According to r2SCAN+D3(BJ), nitrogen (Immm) (at p = 3 GPa) has a calculated band gap of 6.89 eV. In the lab, N2 (Pa-3) shows an optical gap of 8.5 eV (film, 6 K, VUV absorption).
According to vdW-DF2, Na2AuF (R-3m) (remark: doubtful: it relaxed to a cell whose proportions differ from the given one's by over 8%) has a calculated band gap of 0.00 eV.
According to HISS, HfZrRuZn (I4/mmm) has a calculated band gap of 0.00 eV.
According to HISS+SOC, TaPt (Pmma) has a calculated band gap of 0.00 eV. Experimentally, TaPt (phase not stated) has a band gap of 0 eV (a metal, no gap).
According to optPBE-vdW, In₄P₃Sb (Amm2) has a calculated band gap of 0.00 eV.
At the HSE06 level, InBiTe2 (C2/m) shows a calculated band gap of 0.22 eV.
At the HSE06+D3 level, TiAs₂O₆Cl₂ (P-3) shows a calculated band gap of 4.91 eV.
At the HISS level, Zr3Cu4Ge2 (P-62m) shows a calculated band gap of 0.00 eV.
At the HSE06 level, Ca₂SrMg (Cmmm) shows a calculated band gap of 0.00 eV.
At the PBEsol level, Zn₅S₃SeTe (R3m) shows a calculated band gap of 0.22 eV.
According to HSE06, In5PAs2Sb2 (Imm2) has a calculated band gap of 0.29 eV.
At the LAK level, MnCuPt8 (P4/m) (remark: not the ground state) shows a calculated band gap of 0.00 eV.
At the MS-PBEl level, TaGaF6 (Fm-3m) shows a calculated band gap of 4.51 eV.
At the HSE03+SOC level, Sn2NbTe6 (C2/m) shows a calculated band gap of 0.00 eV.
According to r2SCAN, Zr₃Ta₂Al (Cmmm) has a calculated band gap of 0.00 eV.
According to HSE06, V₃O₄ (I4/mmm) (remark: doubtful) has a calculated band gap of 0.00 eV.
According to HSE06, Li₂Be₂PSb (P4mm) has a calculated band gap of 1.15 eV.
According to MGGAC, bismuth sulfide (R-3m) has a calculated band gap of 1.45 eV. In experiments on Bi2S3 (phase not stated), the band gap is 1.3 eV (direct, approximate).
At the HSE06 level, Ga₂S₂Te (I4₁md) ((110) in-plane biaxial strain of +0.75%) shows a calculated band gap of 3.04 eV.
According to PBEsol, Rb₄HgP₂ (R-3m) has a calculated band gap of 0.76 eV.
According to HSE06, Zn₄SnSe₅ (I4/mmm) (with the lattice vectors of Cd₄SnSe₅) has a calculated band gap of 0.00 eV.
At the PBEsol+DMFT level, Ta5Cu (Cmmm) shows a calculated band gap of 0.00 eV.
At the LDA level, CaLu₂SbN (P4/mmm) (with the lattice vectors of CaLa₂SbN) shows a calculated band gap of 0.00 eV.
At the HSE06 level, GaAlS₂Se (Cm) ((100) in-plane biaxial strain of +1%) shows a calculated band gap of 2.90 eV.